PBEsol run on LaY (R3m), -0.5% biaxial strain in the (0001) plane finished: near-Fermi-level density of states (DOS, window half-width ≈ 0.2 eV) = 1.441 states/eV per atom, E(ε) − E(0) = 0.473 meV atom⁻¹, half-trace of the in-plane stress tensor (compression negative) = -0.437 GPa
LDA run on tetragonal ditungsten nitride (#141) finished: near-Fermi-level density of states (DOS, window half-width ≈ 0.2 eV) = 0.591 states/eV per atom
PBE run on RuPdNi2Ge4 (Pm) finished: near-Fermi-level density of states (DOS, window half-width ≈ 0.2 eV) = 0.354 states/eV per atom
PBE run on cubic titanium monocarbide (#225), same cell size and shape as HfC finished: near-Fermi-level density of states (DOS, window half-width ≈ 0.2 eV) = 0.178 states/eV per atom, ⟨v_F⟩ = 5.315 10⁵ m/s
LAK run on AlBNSb (Cm), -0.75% uniaxial strain along [010] finished: near-Fermi-level density of states (DOS, window half-width ≈ 0.2 eV) = 0.210 states/eV per atom
PBE run on cubic PtIn2 (#225) finished: near-Fermi-level density of states (DOS, window half-width ≈ 0.2 eV) = 0.402 states/eV per atom, ⟨v_F⟩ = 11.01 10⁵ m/s, polycrystalline shear modulus in the Voigt-Reuss-Hill approximation = 26.41 GPa, polycrystalline Young's modulus (Hill) = 72.02 GPa, C11 = 120.6 GPa, C12 = 71.69 GPa
r2SCAN run on rhombohedral CoNi (#166) finished: near-Fermi-level density of states (DOS, window half-width ≈ 0.2 eV) = 1.006 states/eV per atom, ⟨v_F⟩ = 3.788 10⁵ m/s, degree of spin polarisation around E_F = -73.76 %, maximum atom-resolved spin moment = 1.875 Bohr magnetons [experiment: CoNi (alloy, Fm-3m): ordered moment 1.8 μB (for Co, neutron diffuse scattering)]
PBEsol run on orthorhombic CoFe (#65), at 2 GPa finished: near-Fermi-level density of states (DOS, window half-width ≈ 0.2 eV) = 0.919 states/eV per atom, ⟨v_F⟩ = 3.548 10⁵ m/s, degree of spin polarisation around E_F = -61.32 %, maximum atom-resolved spin moment = 2.510 Bohr magnetons [experiment: CoFe (Pm-3m) at ambient pressure: ordered moment 2.9 μB (for Fe)]
r2SCAN run on HfMoN2 (P-6m2) finished: near-Fermi-level density of states (DOS, window half-width ≈ 0.2 eV) = 0.231 states/eV per atom, ⟨v_F⟩ = 2.235 10⁵ m/s
PW91 run on Ru2B3 (P63/mmc), -1% biaxial strain in the (10-10) plane finished: near-Fermi-level density of states (DOS, window half-width ≈ 0.2 eV) = 0.202 states/eV per atom
PBE run on AgAl4 (P-6m2), +1% biaxial strain in the (11-20) plane finished: near-Fermi-level density of states (DOS, window half-width ≈ 0.2 eV) = 0.366 states/eV per atom
LDA run on tetragonal europium titanium oxide (#140) (remark: doubtful) finished: near-Fermi-level density of states (DOS, window half-width ≈ 0.2 eV) = 0.762 states/eV per atom, degree of spin polarisation around E_F = 71.28 %
PBEsol run on TiSnTaTe6, sheet finished: near-Fermi-level density of states (DOS, window half-width ≈ 0.2 eV) = 0.367 states/eV per atom
PBE run on tetragonal Co2PtPd2Si5 (#99) finished: near-Fermi-level density of states (DOS, window half-width ≈ 0.2 eV) = 0.500 states/eV per atom
PW91 run on cubic tin monoarsenide (#225), same cell size and shape as SnSb finished: near-Fermi-level density of states (DOS, window half-width ≈ 0.2 eV) = 0.493 states/eV per atom, ⟨v_F⟩ = 10.96 10⁵ m/s
WC run on Pd3Bi2CuSn2 (Pmm2) finished: near-Fermi-level density of states (DOS, window half-width ≈ 0.2 eV) = 0.456 states/eV per atom